First-principles data

- WVAl [P3m1]: TM volume 14.6 Å³ per atom
- InS [Pnnm], -3% (010) biaxial strain: LDA (remark: doubtful: it relaxed to a cell whose proportions differ from the given one's by over 8%) energy relative to the unstrained cell 8.446 meV/atom, mean in-plane stress, positive in tension -1.986 GPa
- Pt$_{2}$Mo [Immm], -1.6% (100) biaxial strain: GGA-PBEsol density of states within about 0.2 eV of the Fermi level 0.600 states/eV per atom, mean Fermi velocity 5.337 10⁵ m/s, energy relative to the unstrained cell 14.21 meV/atom, mean in-plane stress, positive in tension -9.735 GPa
- Al$_{3}$InSb$_{4}$ [P3m1], +1% (11$\bar{2}$0) biaxial strain: PBE0 theoretical smallest direct gap 1.825 eV, energy relative to the unstrained cell 2.122 meV/atom, mean in-plane stress, positive in tension 1.101 GPa
- Sc$_{2}$GeSb [R$\bar{3}$m], same cell size and shape as Sc$_{2}$SnSb: r2SCAN+rVV10 density of states within about 0.2 eV of the Fermi level 0.537 states/eV per atom, mean Fermi velocity 5.174 10⁵ m/s
- YRu2Zn2C [P4/mmm]: GGA-PBEsol resistivity times mean free path, ρλ (in the basal plane) 13.37 10⁻¹⁶ Ω m², resistivity times mean free path, ρλ (along c) 19.79 10⁻¹⁶ Ω m², Poisson's ratio (Hill average) 0.281, longitudinal speed of sound in a polycrystal 6.029 km/s, transverse speed of sound in a polycrystal 3.325 km/s, elastic Debye temperature 450.5 K
- SrLaPSe [R3m], +1.6% biaxial strain in the (0001) plane: HSE06 theoretical smallest direct gap 1.989 eV
- Zn$_{2}$Be$_{2}$S$_{3}$Se [Pm]: PET-OMat-S (machine-learned potential) formation energy -0.84 eV per atom
- CdHgTe2 [P-4m2], at 8 GPa: LDA lowest optical phonon at the zone centre (negative if imaginary) -27.36 cm⁻¹
- SnTiS$_{4}$ [P3m1]: PET-OMat-S+D3(BJ) (machine-learned potential) formation energy -0.94 eV per atom
- VTiS$_{4}$ [P2/m]: r2SCAN+D3(BJ) net magnetic moment 0.17 μB per atom
- CuSiO$_{3}$ [Pmma], -1% (001) biaxial strain: r2SCAN+rVV10 (remark: not the ground state) largest spin moment on one atom 0.694 μB
- RbNa2AgSO [Pmn21]: SevenNet-l3i5 (machine-learned potential) shear modulus (Hill average) 10.78 GPa, Young's modulus (Hill average) 28.16 GPa, highest zone-centre vibration of the computed cell 555.5 cm⁻¹, Poisson's ratio (Hill average) 0.306, longitudinal speed of sound in a polycrystal 3.496 km/s, transverse speed of sound in a polycrystal 1.849 km/s
- Mn3CoSn8 [P422]: r²SCAN (remark: without LO-TO splitting) highest zone-center phonon frequency 208 cm⁻¹
- NiMgO$_{2}$ [Pmmm], ε = -4.5% along [001], all other strain components zero: PBEsol+DMFT largest lasting moment of a d shell in the paramagnet 1.866 μB, largest instantaneous moment of a d shell 1.899 μB
- Ru$_{2}$CaSiGe [I4mm]: r²SCAN resistivity at 300 K 22.9 μΩ cm
- AlNiMoTa [F$\bar{4}$3m]: PET-OMat-S (machine-learned potential) lowest optical phonon at the zone centre (negative if imaginary) 153.4 cm⁻¹
- Sb$_{5}$AlN$_{3}$P$_{3}$ [P3m1]: r²SCAN density 4.266 g/cm³, mean distance to the nearest neighbour 2.264 Å, lattice constant a 3.812 Å, lattice constant c 23.83 Å, mean distance from the Sb site to its first shell of neighbours 2.435 Å
- TiSb2O6F2 [P-3]: SevenNet-l3i5+D3(BJ) (machine-learned potential) lowest optical phonon at the zone centre (negative if imaginary) 72.79 cm⁻¹
- Cu$_{4}$AgTa [F$\bar{4}$3m]: SevenNet-l3i5 (machine-learned potential) bulk modulus 162 GPa
- CaRaBr$_{4}$ [C2/m]: HSE06 theoretical band gap 4.97 eV
- SnCuPdZr [F$\bar{4}$3m]: vdW-DF3-opt1 lowest optical phonon at the zone centre (negative if imaginary) 112.0 cm⁻¹
- Al$_{2}$AgLiTe$_{4}$ [I$\bar{4}$]: HSE06 volume 30.4 Å³ per atom
- SnInCu$_{4}$ [F$\bar{4}$3m]: HSE06 (remark: doubtful: it includes the strain energy of another functional's geometry) formation energy -0.02 eV per atom
- CoAgTe4 [P2/m], at 1 GPa: GGA-PBEsol volume 23.5 Å³ per atom
- Ti2V2C3 [I4/mmm]: GGA-PBEsol (remark: without LO-TO splitting) highest zone-center phonon frequency 723 cm⁻¹
- HgCd$_{3}$STe$_{3}$ [P3m1], uniaxially strained by -1.5% along [11$\bar{2}$0]: SOGGA11 volume 35.4 Å³ per atom
- RbYS2 [P-3m1]: r²SCAN volume 27.7 Å³ per atom [experiment: RbYS2 (R-3m): volume 26.95 Å³/atom (302 K, diffraction)]
- Zn$_{2}$SO [P$\bar{4}$m2]: r²SCAN lattice thermal conductivity across the c axis at 300 K 19.45 W/(m K), lattice thermal conductivity along the c axis at 300 K 15.16 W/(m K), mean lattice thermal conductivity at 300 K with a single isotope of each element 18.73 W/(m K)
- Ga$_{2}$SiS [I$\bar{4}$2d]: GGA-PBEsol (remark: doubtful) hole mass (harmonic mean over directions) 0.240 m_e
- Co$_{3}$Fe$_{5}$ [R32]: GGA-PBEsol density of states within about 0.2 eV of the Fermi level 0.732 states/eV per atom, spin polarisation near the Fermi level -47.58 %, largest spin moment on one atom 2.595 μB
- Cd3S2Se [Imm2]: HSE06 theoretical band gap 1.81 eV